Simulation summary

At the GGA-PBEsol level, Al_Ge in Hf3Ge2 [No. 127] (1 in 12) shows a lattice constant a of 7.113 Å, a lattice constant c of 3.653 Å, a mean distance from the doped site to its 9 nearest neighbours of 2.782 Å and a change in volume per atom of 0.357 %. At the GGA-PBEsol level, FeNiTlS2 [No. 119] (remark: not the ground state) shows a lattice constant a of 3.691 Å, a lattice constant c of 12.73 Å, a density of 7.334 g/cm³, a mean distance to the nearest neighbour of 2.421 Å and a mean distance from S to its 4 nearest neighbours of 2.208 Å. According to GGA-PBEsol, As substituting for P (site 1 of 3) in Ca2Ni6P5 [I4/mmm] (10% As) has a lattice constant a of 3.843 Å, a lattice constant c of 23.74 Å, a mean distance from the doped site to its 5 nearest neighbours of 2.361 Å and a change in volume per atom of 1.551 %. According to r²SCAN, GaAl2N3 [No. 36] has a lattice constant a of 3.132 Å, a lattice constant b of 16.26 Å, a lattice constant c of 5.055 Å, a density of 4.275 g/cm³, a mean distance to the nearest neighbour of 1.895 Å and a mean distance from Ga to its 4 nearest neighbours of 1.944 Å. According to rev-vdW-DF2, Ta2PdS6 [No. 12] has a lattice constant a of 11.86 Å, a lattice constant b of 3.265 Å and a lattice constant c of 9.984 Å. In the lab, it shows a = 11.787, b = 3.272, c = 9.971 Å (diffraction, on the paper's own axes). At the GGA-PBEsol level, ordered CdS0.5Te0.5 [No. 160] shows a lattice constant a of 4.339 Å and a lattice constant c of 21.36 Å. At the GGA-PBE level, Hf_Ti in TiVO3 [No. 161] (1 in 8) shows a lattice constant a of 5.048 Å, a lattice constant c of 14.25 Å, a mean distance from the doped site to its 6 nearest neighbours of 2.092 Å and a change in volume per atom of 1.525 %. At the GGA-PBEsol level, Se_Sb in AgCuMn2Sb2 [No. 115] (1 in 8) shows a lattice constant a of 3.899 Å, a lattice constant c of 6.886 Å, a mean distance from the doped site to its 9 nearest neighbours of 2.840 Å and a change in volume per atom of -0.932 %.